Calculated properties

Crystal; Symmetry; Functional; Volume [Å³/atom]; lab value
CaPbBr4; No. 30; rev-vdW-DF2; 34.5; -
CsCu3S2; No. 164; r2SCAN+rVV10; 26.2; -
TcSb; Pnma; r2SCAN+rVV10; 18.2; -
BaTiTeO6; No. 149; HSE; 15.1; -
CaBeI4; Pmn21; r2SCAN+rVV10; 36.6; -
(CO2)(Cl2O); Amm2; optB86b-vdW; 20.8; -
ScOI; Pmmn; vdW-DF-cx; 22.7; -
Ge3As2S3; No. 31; r2SCAN+rVV10; 21.7; -
WSBr4; No. 79; r2SCAN+rVV10; 30.4; WSBr4 (P21/c): volume = 29.21 Å³/atom (diffraction)
NiCuAl2Si2; R-3m; r²SCAN; 14.1; -
KBaCu2P2; No. 164; r²SCAN; 23.0; -
NbO(PO4); No. 44; r²SCAN; 12.0; NbO(PO4) (P4/n): volume = 11.97 Å³/atom (298 K, diffraction)
PbBr2O4; No. 70; r²SCAN; 16.9; -
Ruddlesden-Popper Sr2ZrO4; -; r²SCAN; 15.4; -
TiOCl; No. 59; rev-vdW-DF2; 16.2; volume = 17.14 Å³/atom (diffraction)
Ni4PtGaP; No. 123; r²SCAN; 12.1; -
phenakite (Be2SiO4); -; r2SCAN+rVV10; 8.8; volume = 8.82 Å³/atom (diffraction)
KCuThSe3; No. 63; r²SCAN; 27.9; -
Zr2AlN; P63/mmc; r2SCAN+rVV10; 16.3; -
RbAlW2O8; No. 164; r²SCAN; 16.8; -
Fe3ZnAl2; No. 12; r²SCAN; 12.7; -
famatinite Cu3SbS4; I-42m; r²SCAN; 19.4; volume = 19.55 Å³/atom (diffraction)
NaPtP; No. 187; r²SCAN; 20.0; -
LaRh3Al2; No. 191; GGA-PBE; 17.7; -